First-principles data

compound & space group & case & method & remark & result & experiment \\
\hline
Ti5CoSb2 & I4/mcm & - & DFT (PBE) & - & lattice constant a 10.48 Å; lattice constant c 5.066 Å & - \\
GeSnS₂Se₂ & - & 2D slab, +2.4% uniaxial strain along the shortest lattice vector, other dimensions fixed & DFT-LDA & - & electron effective mass 0.34 m_e & - \\
NaCuH2S2 & Pccm & -1% biaxial strain in the (010) plane & PET-OMat-S+D3(BJ) (machine-learned potential) & doubtful: it relaxed to a cell whose proportions differ from the given one's by over 8% & volume 15 Å³/atom & - \\
CsBrF & #139 & - & PET-MAD-S 1.6+D3(BJ) (machine-learned potential) & - & volume 30 Å³/atom & - \\
Ga₂InP₃ & #156 & - & DFT (r2SCAN) & - & computed band gap 1.4 eV & - \\
LiBS₂ & #122 & - & DFT (PBEsol) & - & hole mass (harmonic mean over directions) 0.488 m_e & - \\
IrNb₃ & #223 & -2.4% biaxial strain parallel to (001) & DFT (r2SCAN) & - & computed band gap 0.0 eV & unstrained IrNb3 (Pm-3n): band gap = 0 eV (a metal, no gap) \\
InGaN2 & Cm & -1.2% biaxial strain in the (010) plane & DFT (PBEsol) & - & energy relative to the unstrained cell 3.819 meV/atom; mean in-plane stress, positive in tension -3.531 GPa & - \\
Sc₂LiNaTe₄ & #123 & - & AM05 & - & volume 26 Å³/atom & - \\
GaCuF₂Cl₂ & #99 & - & PBE+D3(BJ) & - & density 3.427 g/cm³; lattice constant a 3.761 Å & - \\
PbTi₂CN₂ & #156 & lattice fixed to that of Ti₂NiCN₂ & r²SCAN+rVV10 & doubtful & density of states within about 0.2 eV of the Fermi level 0.138 states/eV per atom & - \\
In₃P₂As & #119 & - & vdW-DF2 & - & volume 30 Å³/atom & - \\
TlPdYO₄ & #107 & - & DFT (PBE) & - & formation energy -1.5 eV/atom & - \\
SnTiHf₂S₈ & #8 & +3% biaxial strain parallel to (100) & PBE+D3(BJ) & - & lattice constant a 13.02 Å; lattice constant b 3.668 Å; lattice constant c 12.80 Å; density 4.906 g/cm³; mean distance to the nearest neighbour 2.511 Å; shortest distance from Ti to its first shell of neighbours 2.395 Å & - \\
Co2NiIn & I4/mmm & -1.2% biaxial strain in the (001) plane & DFT (r2SCAN) & - & density of states within about 0.2 eV of the Fermi level 0.710 states/eV per atom; mean Fermi velocity 3.800 10⁵ m/s; spin polarisation near the Fermi level -54.52 %; largest spin moment on one atom 1.877 μB & - \\
C & - & sheet, -0.8% biaxial strain in its plane & SCC-DFTB+LJ (tight binding) & - & energy relative to the unstrained cell 5.975 meV/atom; mean in-plane stress, positive in tension -4.588 N/m & - \\
ordered CsCl₀.₆Br₀.₄ & #65 & - & DFT (PBE) & doubtful: it includes the strain energy of another functional's geometry & formation energy -1.9 eV/atom & - \\
AlGaInP₃ & #44 & - & PBE+D3(BJ) & - & electron effective mass 0.13 m_e & - \\
Pd₃Co₃FeMn & #47 & - & optB88-vdW & - & density of states within about 0.2 eV of the Fermi level 1.181 states/eV per atom; spin polarisation near the Fermi level -14.06 %; largest spin moment on one atom 2.909 μB & - \\
Al₂ZnO₄ spinel & #227 & - & DFT (PBEsol) & - & computed band gap 3.9 eV & - \\
TaMo₃S₆Se₂ & #156 & -4.5% biaxial strain parallel to (0001) & PBE+D3(BJ) & - & density of states within about 0.4 eV of the Fermi level 0.203 states/eV per atom; energy relative to the unstrained cell 66.18 meV/atom; mean in-plane stress, positive in tension -13.80 GPa & - \\
fluorite-type SnO₂ & - & - & DFT (PBE) & doubtful: it includes the strain energy of another functional's geometry & energy relative to the P6222 structure -123.6 meV/atom & - \\
NiFeW₄B₄ & #12 & - & DFT-LDA & - & density of states within about 0.2 eV of the Fermi level 0.386 states/eV per atom & - \\
rutile-type ZrO₂ & #136 & - & PBEsol0 & - & computed smallest direct gap 5.968 eV & ZrO2 (monoclinic, P21/c): smallest direct gap = 5.3 eV (electron energy loss spectroscopy) \\
rutile TiO2 & P42/mnm & - & GFN1-xTB (tight binding) & - & elastic constant C44 102.5 GPa; Poisson's ratio (Hill average) 0.249 & C44 = 124 GPa, Poisson's ratio = 0.278 (rutile) \\
Ti₄Hf₄Si₅ & #65 & +1.5% biaxial strain parallel to (001) & MACE-MPA-0 (machine-learned potential) & doubtful: it relaxed to a cell whose proportions differ from the given one's by over 8% & energy relative to the unstrained cell 1.576 meV/atom; mean in-plane stress, positive in tension 0.937 GPa & - \\
Si₂HfMo₂N₅ & #160 & - & DFT (PBE) & - & density of states within about 0.2 eV of the Fermi level 0.339 states/eV per atom & - \\
PbSi₂Ge₃ & #20 & - & DFT-LDA & doubtful: it includes the strain energy of another functional's geometry & energy relative to the C222 order -17.28 meV/atom & - \\
Al₄Te₂SeS & #8 & - & PET-OMAD-S (machine-learned potential) & - & lowest optical phonon at the zone centre (negative if imaginary) -119.2 cm⁻¹ & - \\
VCrCo₂O₆ & #5 & - & DFT (r2SCAN) & - & largest spin moment on one atom 2.760 μB & - \\
AlGa₃Na & #191 & - & DFT (r2SCAN) & - & formation energy 0.0 eV/atom & - \\
MnNbB₄ & #47 & - & PET-OMat-S (machine-learned potential) & - & volume 9 Å³/atom & - \\